Calculated properties

[GW (G₀W₀@r2SCAN)] MgZnO2 (Pmma), (100) surface, 6.4 Å film: calculated minimum direct band gap = 5.005 eV; vs expt.: MgZnO2 (alloy, P63mc): band gap 4.5 eV (film)
[DFT-LDA] cubic Cr4SnS8 (No. 216), (001) surface, 10.0 Å film: vacuum work function = 5.2 eV
[r2SCAN+rVV10+SOC] trigonal NbMo3SSe7 (No. 156), substitutional Cl on the S site (Cl_S), 1 in 4: density of states N(E) averaged over approximately EF ± 0.4 eV = 0.273 states/eV per atom
[HSE06 hybrid DFT] monoclinic Bi2InS4Cl (No. 12), (010) surface, 9.7 Å film: surface energy σ = 0.4 J/m²
[PET-OMat-S (machine-learned potential)] orthorhombic FeCoPt2 (No. 47): V/N = 13 Å³/atom
[r2SCAN meta-GGA] monoclinic SrCaCr2O8 (No. 12) (remark: doubtful): me* = 2.67 m₀
[DFT (PBEsol)] Ir3RhAl4 (I4/mmm), Pb substituting for Al, 1 in 16: energy of substitution = 4.4 eV
[r2SCAN meta-GGA] monoclinic CuTaO3 (No. 12), substitutional vanadium on the Ta site (site 1 of 2), 12.5% V (remark: doubtful): calculated largest Eg near the Fermi energy = 0.920 eV; vs expt.: undoped CuTaO3 (R-3c): band gap 2.23 eV (powder, diffuse reflectance)
[PET-OMat-S (machine-learned potential)] hexagonal PbGe5Se6 (No. 189): ΔEf = -0.1 eV/atom
[HSE06 hybrid DFT] Ru4FeIr4 (I4/mmm), (101) surface, 3.4 Å film: calculated energy gap = 0.0 eV
[r2SCAN meta-GGA] rhombohedral MgFe6Ge4 (No. 166): magnetic moment = 1.4 Bohr magnetons per atom
[r2SCAN meta-GGA] tetragonal CrPt2Al (No. 123), neutral Cr antisite on the Pt site (Cr_Pt), 32-atom cell: average outward relaxation of the first-neighbor shell around the defect = 0.002 Å, displacement d_max of the most displaced host atom = 0.065 Å
[r2SCAN meta-GGA] Mg4Ta3TiN8 (R-3m), neutral Mg vacancy (site 1 of 2), 32-atom cell, from the pure elements: ΔEf = 1.9 eV
[HSE06+D3] monoclinic La4H8BrCl3 (No. 6): mixing energy relative to LaH2Br and LaH2Cl in the R-3m structure = 0.391 meV atom⁻¹
[BLYP] orthorhombic Ag3PTe4 (No. 31), (110) surface, 11.3 Å film: IP = 4.7 eV
[DFT (PBEsol)] orthorhombic Ca2Pt4ZnSn3 (No. 21), substitutional Al on the Sn site (Al_Sn) (4-fold site), 1 in 9: energy of substitution = -0.5 eV
[PET-OMat-S (machine-learned potential)] cubic PuB12 (No. 225): V/N = 8 Å³/atom
[DFT (PBEsol)] orthorhombic Ag2MnSbSe4 (No. 31), neutral Ag vacancy (V_Ag), 32-atom cell, from the pure elements: ΔEf = 0.4 eV
[PBEsol+D3] tetragonal Na2InGaS4 (No. 82): hole effective mass (harmonic mean over directions) = 0.646 m₀
[DFT (PBEsol)] orthorhombic Mg2GeO4 (No. 55): me* = 0.32 m₀
[MACE-MPA-0 (machine-learned potential)] Bi4Si3O12 (I-43d), Zr substituting for Bi, 1 in 8: energy of substitution = -5.1 eV
[AM05] monoclinic Y4N2Te3 (No. 12), (010) surface, 8.1 Å film: IP = 4.0 eV
[r2SCAN meta-GGA] tetragonal Sc4MnAl3 (No. 123): length of lattice vector a = 3.383 Å, lattice parameter c = 13.46 Å, crystal density = 3.403 g/cm^3, average nearest-neighbor distance = 2.919 Å, mean interatomic distance between manganese and its 8 nearest neighbouring atoms = 2.896 Å
[HSE12s] trigonal Pt2PdTe6 (No. 162), (10-10) surface, 12.1 Å film: vacuum work function = 5.0 eV